Experiment gives ZnNdAsO (P4/nmm) a band gap of 1.9 eV (optical).
Q: What does DFT-HSE06 give for ZnNdAsO (P4/nmm) (remark: 4f levels left out)?
A: The calculated direct gap Eg^dir is 1.61 eV.

Experimentally, Mg3P2 (Ia-3) has a band gap of 1.6 eV (approximate value).
Task: estimate the DFT-HSE06 result for cubic magnesium phosphide.
Answer: calculated direct gap Eg^dir 2.24 eV

Q: What does r2SCAN+rVV10 give for Pd2S3 (Pmmn)?
A: The calculated direct gap Eg^dir is 0.58 eV.

Task: estimate the DFT-HSE06 result for WTbB4 (Pbam) (remark: 4f levels left out).
Answer: calculated direct gap Eg^dir 0.53 eV and bandgap calculated with spin–orbit coupling (SOC) 0.37 eV

Q: What does DFT-HSE06 give for InAl2Sb3 (Cc)?
A: The calculated direct gap Eg^dir is 1.62 eV.

Task: estimate the DFT-HSE06 result for Hf2N2S (P-3m1).
Answer: calculated direct gap Eg^dir 2.99 eV

Q: What does DFT-HSE06 give for Ca2Sr2As2O (I4/mmm)?
A: The calculated direct gap Eg^dir is 1.77 eV.

Task: estimate the DFT-HSE06 result for GeAsSe (Pnna).
Answer: calculated direct gap Eg^dir 2.38 eV

Task: estimate the DFT-HSE06 result for PtAgO2 (P2/m).
Answer: calculated direct gap Eg^dir 2.10 eV

Task: estimate the DFT-r2SCAN result for lithium hydride (Fm-3m).
Answer: calculated direct gap Eg^dir 3.63 eV

Q: What does DFT-HSE06 give for NaCaP (P-62m)?
A: The calculated direct gap Eg^dir is 2.04 eV.

Q: What does DFT-HSE06 give for yttrium orthoaluminate (Pnma)?
A: The calculated direct gap Eg^dir is 7.36 eV and the bandgap calculated with spin–orbit coupling (SOC) is 7.34 eV.